First-principles data

1. As6In7P (R3m, rhombohedral): SevenNet-0+D3(BJ) (machine-learned potential) polycrystalline shear modulus in the Voigt-Reuss-Hill approximation 19.77 GPa, aggregate Young's modulus Y (VRH) 52.66 GPa, C11 81.74 GPa, C12 39.79 GPa, C13 36.53 GPa, C33 81.52 GPa
2. GaSe (C2/m): PET-MAD-S 1.6+D3(BJ) (machine-learned potential) lowest zone-center optical phonon frequency (negative if imaginary) 53.96 1/cm
3. As3Ca4Cu4Sb (I4mm, tetragonal), P = 20 GPa: PET-OMat-S (machine-learned potential) lowest zone-center optical phonon frequency (negative if imaginary) 73.10 1/cm
4. CuMg2O4Zn (Pmm2, orthorhombic): r²SCAN+rVV10 lowest zone-center optical phonon frequency (negative if imaginary) -33.24 1/cm
5. CaGa2P4Si (I-42m, tetragonal): GGA-PBEsol C33 63.23 GPa, C44 31.24 GPa, largest normal-mode wavenumber at the simulation cell's Brillouin-zone center 480.9 1/cm, ν_VRH 0.373, longitudinal wave velocity of the polycrystalline aggregate 5.410 km/s, shear sound speed (polycrystalline) 2.433 km/s
6. CaIr4Y (F-43m, cubic), +3% biaxial strain parallel to (001): GGA-PBEsol (remark: without LO-TO splitting) maximum zone-center phonon frequency (no LO-TO splitting) 231 1/cm
7. Mg3Ge2CN6 (C2/m): LDA (remark: doubtful) effective mass of electrons 0.56 mₑ
8. Cu2ZnSnS4 (I-42m), +2.25% uniaxial strain along [100], other dimensions held: r²SCANh calculated direct gap Eg,dir 0.974 eV, strain energy 3.168 meV per atom, σ (uniaxial, tension positive) 2.255 GPa
9. InN4ScY2 (P4mm, tetragonal), +2% (001) biaxial strain, out-of-plane dimension fixed: GGA-PBEsol calculated E_gap 0.42 eV
10. HfInZr (P4/nmm, tetragonal): GGA-PBEsol lowest zone-center optical phonon frequency (negative if imaginary) 68.28 1/cm
11. Mg4STe3 (Cm, monoclinic): r²SCAN formation enthalpy -1.18 eV per atom
12. scandium orthoniobate (I4_1/a, tetragonal): GGA-PBEsol low-frequency dielectric constant 39.0
13. barium triselenide (P-42_1m, tetragonal), +3.6% [100] uniaxial strain: GGA-PBEsol lowest zone-center optical phonon frequency (negative if imaginary) 55.65 1/cm, κl,avg (300 K) 0.985 W/(m K), 300 K lattice thermal conductivity (LTC) transverse to the c axis 0.980 W/(m K), lattice thermal conductivity κL along c at 300 K 0.997 W/(m K), Tr(κL)/3 at 300 K with zero isotopic mass variance 0.991 W/(m K) [experimental value: unstrained BaSe3 (P-421m): thermal conductivity = 1.07 W/(m K) (polycrystal, 295 K, total thermal conductivity of a semiconductor)]
14. Ga8Se7Te (P3m1, trigonal): r²SCAN+D3(BJ) effective mass of electrons 0.15 mₑ
15. CdCsI6Sc (P312, trigonal): GGA-PBEsol (remark: doubtful) effective mass of electrons 0.88 mₑ
16. Cu3Sc2InO6 (C2/m): GGA-PBEsol (remark: doubtful: it relaxed to a cell whose proportions differ from the given one's by over 8%) effective mass of electrons 0.74 mₑ
17. GeS4SrZn (I-4, tetragonal): mBEEF calculated E_gap 3.04 eV [experimental value: GeS4SrZn (orthorhombic, Fdd2): band gap = 3.63 eV]
18. Au2Sb (Fm-3m, cubic): HSEsol near-Fermi-level density of states (DOS, window half-width ≈ 0.2 eV) 0.289 states/eV per atom, mean carrier speed at the Fermi energy 11.35 10⁵ m/s
19. RhAsTe (Pmn21): r²SCAN-L V/N 20.9 Å3/atom
20. pyrite-type GeN2, P = 20 GPa: GGA-PBEsol low-frequency dielectric constant 13.7
21. InLaSe3 (Pnma, orthorhombic): HSE calculated direct gap Eg,dir 1.608 eV, mh* (harmonic average over directions) 0.423 mₑ
22. antimony sulphoiodide (C2/m, monoclinic): r²SCAN+D3(BJ) V/N 30.6 Å3/atom [experimental value: SbSI (Pnma): volume = 29.73 Å³/atom (diffraction)]
23. Al2Bi3GaH3Rb3 (R3, rhombohedral), +3% [1-100] uniaxial strain: HSE (remark: doubtful: two programs disagree under PBEsol) shortest bond length from H to its first coordination sphere 1.642 angstrom, distance from H to its farthest first-shell neighbor 1.653 angstrom
24. CGe2N4 (Aea2, orthorhombic): GGA-PBEsol lowest zone-center optical phonon frequency (negative if imaginary) 62.34 1/cm, ε∞ (isotropic average) 3.931, long-wavelength refractive index n∞ averaged over polarisation directions 1.983